- ordered Cd0.75Zn0.25Se0.25Te0.75 (R3m), at 1 gigapascals: PET-OMat-S (machine-learned potential) volume 32.2 Å3/atom
- MgZnGeO4 (I2_12_12_1): MACE-MPA-0 (machine-learned potential) volume 12.6 Å3/atom
- ordered In0.5Al0.5P0.5Sb0.5 (P3m1), under biaxial strain of -2.4% in the (10-10) plane: r2SCAN meta-GGA volume 26.4 Å3/atom
- ordered Hf0.5Zr0.5SeTe (Pm): optB88-vdW volume 28.9 Å3/atom
- ordered SnSi2.5Ge2.5C (R3m), -1% strain applied along the [0001] axis: PET-MAD-S 1.6 (machine-learned potential) volume 19.7 Å3/atom
- ordered Sn0.25Ge0.5Si0.25O2 (Pmmm): rigid-ion Morse (force field) volume 9.8 Å3/atom
- ordered Ge0.5Sn0.25Si0.25N (I-4): DFT (PBEsol) volume 13.7 Å3/atom
- HfSnO4 (Cmmm), -2.4% strain applied along the [001] axis: PET-MAD-S 1.6+D3(BJ) (machine-learned potential) volume 12.2 Å3/atom
- Na6AsBi (P-6m2): PBE+D3(BJ) volume 26.9 Å3/atom
- ordered BiTe0.5Se0.5 (P3m1), under biaxial strain of +0.75% in the (0001) plane: GFN1-xTB (tight binding) volume 28.7 Å3/atom
- Au3Ag3Sn2 (Pmm2), at 2.5 gigapascals: DFT (PBEsol) volume 18.4 Å3/atom
- ordered Sc0.5Ga0.5N (P3m1): r2SCAN meta-GGA volume 13.0 Å3/atom
- titanium monoaluminide (P4/nmm), -1% strain applied along the [100] axis: vdW-DF-cx volume 16.3 Å3/atom
- Cd6SSe2Te3 (P3m1): r2SCAN meta-GGA (remark: doubtful) volume 31.4 Å3/atom
- In2SbCl (P-6m2): rev-vdW-DF2 volume 31.9 Å3/atom
- 2H-gallium monoarsenide, -0.75% strain applied along the [0001] axis: r2SCAN meta-GGA volume 22.8 Å3/atom; vs observed: unstrained GaAs (F-43m): volume = 22.59 Å³/atom (diffraction)
- ferroelectric orthorhombic zirconium(IV) oxide, -2.4% strain applied along the [100] axis: MACE-MPA-0 (machine-learned potential) volume 11.7 Å3/atom; vs observed: unstrained ZrO2 (Pca21): volume = 11.28 Å³/atom (diffraction)
- NaAuCl2 (Amm2), at 2 gigapascals: DFT (PBEsol) volume 19.9 Å3/atom
- TiSi4C5 (R3m), -2.4% biaxial strain in the (11-20) plane: DFT (PBE) volume 10.6 Å3/atom
- β-brass (CuZn) (Pm-3m): DFT-LDA volume 11.8 Å3/atom; vs observed: volume = 12.77 Å³/atom (diffraction)
- PdNiGe2 (P2_1/m): DFT (PBEsol) volume 14.5 Å3/atom
- B1 yttrium monoarsenide, -1.5% strain applied along the [001] axis: DFT (PBE) volume 24.4 Å3/atom; vs observed: unstrained YAs (Fm-3m): volume = 24.21 Å³/atom (diffraction)
- Na2Ba2H3F3 (P-4m2), at 3 GPa: PET-OMat-S (machine-learned potential) volume 14.7 Å3/atom
- rock-salt LuTe (Fm-3m): DFT (PBE) volume 27.8 Å3/atom; vs observed: volume = 26.48 Å³/atom (diffraction)